Computed values

Crystal, Space group, System, Method, Remark, Result, measured
Ti2Cu3, P4/nmm, -, r2SCAN meta-GGA, -, bulk modulus K 150 GPa, -
Mg3Al2Ge3, Pnma, -, r2SCAN meta-GGA, -, V/N 19.4 A^3/atom, -
Ti4SiN2, P6_3/mmc, -, r2SCAN meta-GGA, -, net spin moment 0.00 μB per atom, -
Cu5Au4Al, P-1, -, r2SCAN+rVV10, -, modulus of elasticity in shear 38 GPa; Young's modulus E 105 GPa, -
Cu2SiS3, Cmc2_1, -, HSE06+D3, -, heat of formation -0.57 eV per atom, -
AgZn3GaS5, P1, -, r2SCAN+rVV10, -, net spin moment 0.00 μB per atom, -
Ag2HgSnSeS3, Cm, "neutral V_S, S-rich", HSE06 hybrid DFT, -, E_form 1.40 eV, -
CaLaCrVO6, Pc, -, r2SCAN+U, -, heat of formation -3.06 eV per atom, -
ScGaO3, C2/m, -, DD-RSH-CAM with spin-orbit coupling, -, calculated energy gap 6.79 eV, -
(041) Ti2Rh5Al surface, Pbam, -, r2SCAN meta-GGA, -, surface formation energy 2.36 J/m^2, -
YTaN2, R-3m, -, r2SCAN meta-GGA, -, net spin moment 0.00 μB per atom, -
Be2GeSiN4, Pmn21, -, "HSE06 with spin-orbit coupling where it matters, at 300 K", -, n-type DOS effective mass m_d* at the HSE06 level 0.41 m0, -
BaRu2Ge2, Fddd, -, r2SCAN meta-GGA, -, heat of formation -0.54 eV per atom, -
Dy3MoO7, C222_1, -, HSE06 hybrid DFT, 4f levels left out, calculated energy gap 1.31 eV, -
Hg5Te4Se, P3m1, -, r2SCAN+rVV10, -, bulk modulus K 44 GPa, -
petedunnite (CaZnSi2O6), C2/c, -, HSEsol, -, net spin moment 0.00 μB per atom, -
AuIn16Ge16Te47, Cm, -, r2SCAN+rVV10, -, V/N 31.7 A^3/atom, -
Sr2ZnMoO6, I4/m, -, HSE06 hybrid DFT, -, calculated minimum direct band gap 3.82 eV; calculated band gap with SOC 3.61 eV, "band gap = 2.7 eV (powder, diffuse reflectance)"
Cd5OS4, I-4, -, HSE06 hybrid DFT, -, V/N 23.2 A^3/atom, -
TlAgTe, Pnma, -, DD-RSH-CAM with spin-orbit coupling, -, calculated E_g^dir − E_g (DD-RSH-CAM) 0.15 eV, -
GaO(CH4N2)(CH4PO3N2)(CH5PO3N2)2(OH)2, P1, -, r2SCAN+rVV10, -, V/N 8.8 A^3/atom, -
(111) NbWB2 surface, Amm2, -, RPBE, -, DFT (RPBE) adsorption energy for O* -1.07 eV, -
ZrMo2O8, P-31c, -, HSE06 hybrid DFT, -, calculated energy gap 4.54 eV, -
CaP (calcium monophosphide), P-62m, (11-20) surface, "band alignment (HSE06, as a correction to r2SCAN+rVV10)", from the mean of two faces 0.5 eV apart, HSE06 driving force for photocatalytic H₂ evolution at pH 7 3.18 eV; HSE06 driving force for water oxidation at pH 7 -3.38 eV; lesser of the H₂ and O₂ evolution margins in neutral water at the lowest-energy facet with the HSE06 hybrid functional -3.38 eV, -